Calculated properties

MACE-MPA-0 (machine-learned potential) run on palladium in Fm-3m, #225 finished: average volume per atom = 15.5 A^3/atom [lab value: volume = 14.71 Å³/atom (diffraction)]
PBE run on Y2ScInN4 in Pmmm, +2.25% shear strain between [100] and [010] (remark: doubtful) finished: average electronic part of the relative permittivity = 10.93, mean long-wavelength refractive index = 3.306
PBE run on CoNiGeSi in P2_1, #4 finished: average volume per atom = 12.0 A^3/atom
MACE-MPA-0 (machine-learned potential) run on α-magnesium metal finished: average volume per atom = 22.8 A^3/atom [lab value: volume = 23.79 Å³/atom (diffraction)]
r2SCAN+rVV10 run on MgTiS3 in Cm, #8 (remark: doubtful: it includes the strain energy of another functional's geometry) finished: formation energy per atom = -1.51 eV/atom
r²SCAN run on Fe2PtNi9 in P4/mmm, +3% biaxial strain in the (001) plane finished: net spin moment = 1.09 Bohr magnetons per atom
PBEsol run on diindium triselenide, sheet finished: E_vac − E_VBM = 6.17 eV
PBE+U run on Zn4Co6O13 in Fmm2, #42 finished: net spin moment = 0.00 Bohr magnetons per atom
GLLB-SC run on W2Mo2Se5Te3 in P3m1, #156 finished: hole conductivity effective mass (directional harmonic mean) = 1.204 m_e
HSE03 run on ordered Si0.125Ge0.875 in P3m1, #156 finished: theoretical bandgap energy = 0.56 eV
rev-vdW-DF2 run on MoVSeTe3 in P3m1 finished: largest atomic spin magnetic moment = 0.825 μB
PBE run on ZrNiSi2 in Pmn2_1, #31, +1.5% uniaxial strain along [001] finished: density of states within about 0.2 eV of the Fermi energy = 0.316 states/eV per atom, elastic strain energy = 1.750 meV atom⁻¹, axial stress under uniaxial loading (tensile positive) = 2.374 GPa
PBEsol+SOC run on CoNiSnSi in P4mm, #99, -0.5% biaxial strain in the (001) plane (remark: doubtful) finished: density of states within about 0.2 eV of the Fermi energy = 0.531 states/eV per atom
SevenNet-l3i5 (machine-learned potential) run on Sr2ZrTiO6 in Pmm2 finished: average volume per atom = 13.6 A^3/atom
PET-OMat-S (machine-learned potential) run on TiSiC2 in P6_3mc, #186 finished: Voigt–Reuss–Hill shear modulus = 75.00 GPa, VRH Young's modulus = 196.6 GPa, C11 = 317.1 GPa, C12 = 108.7 GPa, C13 = 90.87 GPa, C33 = 342.6 GPa
r²SCAN run on Ni2AgCuPd2 in Amm2, #38 (remark: doubtful) finished: net spin moment = 0.31 Bohr magnetons per atom
rev-vdW-DF2 run on Sn7ZnO8 in Cm, -1% uniaxial strain along [100] finished: theoretical bandgap energy = 0.49 eV
PBEsol run on Ni3Cu3Sn2 in Pm finished: formation energy per atom = -0.12 eV/atom
rSCAN run on HfSSe, sheet, +0.75% biaxial strain in its plane (remark: doubtful) finished: E_vac − E_VBM = 6.25 eV
PET-MAD-S 1.6 (machine-learned potential) run on Sc2YN3 in P-3m1, #164 finished: lowest optical phonon frequency at Γ (imaginary shown as negative) = 148.3 cm-1
LDA run on BAlSb2 in R3m, #160 finished: bulk modulus K = 71 GPa
RPBE run on ZrGeO4 in Pmma finished: average volume per atom = 13.3 A^3/atom [lab value: ZrGeO4 (I41/a): volume = 10.41 Å³/atom (diffraction)]
PBE+D3 run on ordered Mg0.5Zn0.5F2 in I4_1/amd, #141, at 5 GPa finished: effective mass of electrons = 0.45 m_e
MACE-MPA-0 (machine-learned potential) run on ordered Mg0.5Hg0.5Se in R3m, #160, -1.6% biaxial strain in the (0001) plane finished: elastic strain energy = 3.777 meV atom⁻¹, mean in-plane normal stress in the tension-positive convention = -1.323 GPa